First-principles data

Formula	Symmetry	Case	Theory	Remark	Result	experiment
Tl3TaS4	I-43m	-	PBEsol	-	lowest optical phonon at the zone centre (negative if imaginary) 28.48 cm⁻¹	-
MgCu2Ge	Fm-3m	on the lattice of LiCu2Ge	PBEsol	-	density of states within about 0.2 eV of the Fermi level 0.196 states/eV per atom; mean Fermi velocity 7.598 10⁵ m/s	-
B4PN3	P-43m	-	GFN1-xTB (tight binding)	doubtful	mean electron mass 0.52 m_e	-
HfZrCN	P3m1	-	r2SCAN	without LO-TO splitting	top optical phonon 698 cm-1	-
red copper oxide (Cu2O)	Pn-3m	at 4 GPa	PET-OMat-S+D3(BJ) (machine-learned potential)	-	volume 12 Å³/atom	Cu2O (Pn-3m) at ambient pressure: volume = 12.97 Å³/atom (diffraction)
cubic indium monophosphide	F-43m	-0.5% uniaxial strain along [111]	LDA	-	volume 25 Å³/atom	unstrained InP (F-43m): volume = 25.41 Å³/atom (diffraction)
cubic boron monoarsenide	F-43m	+0.8% biaxial strain in the (111) plane	PET-OMat-S (machine-learned potential)	-	volume 14 Å³/atom	unstrained BAs (F-43m): volume = 13.63 Å³/atom (diffraction)
Au	Fm-3m	at 3 GPa	r2SCAN	-	calculated band gap 0.0 eV	Au (Fm-3m) at ambient pressure: band gap = 0 eV (a metal, no gap)